DFT results

## TiS2 in P-3m1
PBE+D3(BJ) results
volume: 17.9 Å³/atom
measured: volume 18.96 Å³/atom (diffraction)

## 4H-Ge, biaxially strained by -3% in the (0001) plane
DFT (PBEsol) results
volume: 22.1 Å³/atom
measured: unstrained Ge (Fd-3m): volume 22.63 Å³/atom (diffraction)

## CuP2BiSe6 in P-31c
PBE+D3(BJ) results
volume: 23.8 Å³/atom
measured: volume 24.57 Å³/atom (293 K, diffraction)

## Cu2InAlSe4 in P-3m1, +2.25% uniaxial strain along [11-20]
DFT (LDA) results
volume: 23.5 Å³/atom